First-principles data

As measured, Ag (phase not stated) has a band gap of 0 eV (a metal, no gap). Within vdW-DF-C09, hcp Ag (P63/mmc) is found to have a theoretical band-gap energy of 0.00 eV. Within HSE06@PBE, hexagonal AgO2Y (No. 194) is found to have a theoretical E_g (direct) of 4.296 eV. Within PBEsol, tetragonal CdInNiZn (No. 99) is found to have an atomic volume of 16.4 A^3/atom. Within PBE, RbYCdN2 (Ima2) is found to have a directionally averaged hole effective mass (harmonic mean) of 1.752 m_e. In experiments on HfSi (Pnma), the volume is 16.97 Å³/atom (diffraction). FeB-type HfSi (Pnma) was studied in PBEsol, where its atomic volume equals 16.7 A^3/atom. orthorhombic aluminum orthoniobate (AlNbO4) (No. 65) (+1% biaxial strain in the (001) plane) was studied in rSCAN, where its CBM effective mass equals 0.88 m_e. A sheet of ZrS2 (-1.5% biaxial strain in its plane) was studied in LDA, where its E_vac − E_VBM equals 6.37 eV. monoclinic Ag4O4PbSr (No. 5) (-3% biaxial strain in the (010) plane) was studied in PBE, where its theoretical E_g (direct) equals 1.937 eV. monoclinic S3Se5Ta4 (No. 8) was studied in rev-vdW-DF2, where its DOS near E_F (about ±0.4 eV) equals 0.623 states/eV per atom. Within r2SCAN, Si11GeN16 (P1) is found to have an atomic volume of 10.6 A^3/atom. rock-salt vanadium(IV) carbide (No. 225) was studied in LDA, where its DOS near E_F (about ±0.2 eV) equals 0.533 states/eV per atom and its mean Fermi velocity ⟨v_F⟩ equals 4.881 10⁵ m/s. Within PBEsol, tetragonal CCoMgNi2 (No. 123) is found to have an a of 3.792 angstrom, a length of lattice vector c of 3.676 angstrom, a density of 6.678 g/cm3, an avg. NN distance r_NN of 2.022 angstrom, a shortest C–X distance (X in the first shell) of 1.838 angstrom and a maximum distance from C to its first-shell neighbors of 1.896 angstrom. tetragonal LaNaO6Ta2 (No. 123) was studied in PET-OMAD-S (machine-learned potential), where its atomic volume equals 12.7 A^3/atom. orthorhombic O4PtW (No. 65) was studied in WC, where its DOS near E_F (about ±0.2 eV) equals 0.381 states/eV per atom. K2TaNbO6 (Amm2) (+1.5% biaxial strain in the (001) plane) was studied in GW (G₀W₀@PBE), where its theoretical E_g (direct) equals 2.811 eV. β-gallium monoselenide (No. 194) (-2.25% biaxial strain in the (0001) plane) was studied in PBE+D3(BJ), where its energy relative to the unstrained structure equals 9.731 meV atom⁻¹ and its average in-plane normal stress (+ tensile, − compressive) equals -2.761 GPa. Within PBE, Al5P4As (I-4) (-2% biaxial strain in the (001) plane) is found to have a directionally averaged hole effective mass (harmonic mean) of 0.337 m_e. tetragonal lutetium nickel borocarbide (LuNi2B2C) (No. 139) (+3.6% biaxial strain in the (110) plane) was studied in r2SCAN, where its DOS near E_F (about ±0.2 eV) equals 0.472 states/eV per atom. Mo2SSe3 (P3m1) was studied in PBE+D3(BJ), where its atomic volume equals 19.0 A^3/atom. Within PBE, monoclinic lanthanum yttriate (LaYO3) (No. 8) is found to have an enthalpy of formation of -3.48 eV per atom. When ZrO2 (phase not stated) is measured, the static permittivity is 25 (approximate value). ZrO2 (Pca21) was studied in RPBE, where its static dielectric constant equals 32.2. Within r2SCAN, SbGa4As5 (Cm) is found to have a theoretical band-gap energy of 0.00 eV. Within PBE, monoclinic HfO2 (P21/c) (+1.8% shear strain between [100] and [010]) is found to have a CBM effective mass of 1.45 m_e. rhombohedral BaPb3 (No. 166) was studied in LDA, where its DOS near E_F (about ±0.4 eV) equals 0.512 states/eV per atom. InAlSe3 (R32) was studied in SevenNet-l3i5 (machine-learned potential) (remark: without LO-TO splitting), where its highest Γ-point phonon frequency equals 259 cm⁻¹. orthorhombic SiTe2Ti (No. 25) was studied in rev-vdW-DF2, where its atomic volume equals 25.0 A^3/atom. trigonal GaN2Y (No. 156) (at 3 GPa) was studied in GW (G₀W₀@PBEsol), where its theoretical band-gap energy equals 1.62 eV. Within LDA, cubic CsSb2Se6 (No. 227) is found to have a DOS near E_F (about ±0.4 eV) of 0.573 states/eV per atom. Measurements on CoTa2 (I4/mcm) find a volume of 15.49 Å³/atom (diffraction). Within SevenNet-0 (machine-learned potential), tetragonal CoTa2 (No. 140) is found to have an atomic volume of 15.6 A^3/atom. Within vdW-DF-C09, rhombohedral Li2O6SbTa (No. 146) is found to have an enthalpy of formation of -2.33 eV per atom. Experiment gives RbNiF3 (Pm-3m) a = 4.077 Å (cubic perovskite, metastable high-pressure phase). Experiment gives RbNiF3 (6H, P63/mmc) a density of 4.74 g/cm³ (powder, X-ray density, X-ray diffraction). cubic rubidium nickel trifluoride (RbNiF3) (No. 221) was studied in LDA, where its density equals 5.390 g/cm3, its avg. NN distance r_NN equals 2.143 angstrom, its a equals 3.957 angstrom and its average nearest-neighbor distance at the 6-coordinate Ni site equals 1.979 angstrom. orthorhombic tin(II) oxide (SnO) (No. 31) (+1% uniaxial strain along [001]) was studied in PBE+D3(BJ) (remark: without LO-TO splitting), where its highest Γ-point phonon frequency equals 466 cm⁻¹.